Simulation summary

## Na2InSbS4 (C2)
r²SCAN results
volume: 22.5 Å³/atom

## rhombohedral PbCdTi2O6 (#148)
r²SCAN results
volume: 14.1 Å³/atom

## tetragonal BeP2O6 (#122)
r²SCAN results
volume: 12.2 Å³/atom
experiment: BeP2O6 (P21/c): volume = 11.51 Å³/atom (diffraction)

## hexagonal Laves phase ZrV2, no spin
r²SCAN results
volume: 16.4 Å³/atom
experiment: ZrV2 (Fd-3m): volume = 17.15 Å³/atom (diffraction)

## tetragonal NaCo2S2 (#139)
r²SCAN results
volume: 16.9 Å³/atom

## hexagonal MnAs (#194)
r2SCAN+U results
volume: 18.8 Å³/atom
experiment: MnAs (Pnma): volume = 16.73 Å³/atom (diffraction)

## 2H-NbS2 (#194)
r2SCAN+rVV10 results
volume: 19.6 Å³/atom

## monoclinic LaYO3 (#8)
r²SCAN results
volume: 15.4 Å³/atom